DFT results

Formula & Space group & measured & Method & Volume [Å³ per atom] \\
\hline
monoclinic B$_{2}$O$_{3}$ & P2$_{1}$/m, #11 & B2O3 (P3121): volume 9.05 Å³/atom (diffraction) & r2SCAN+rVV10 & 11.1 \\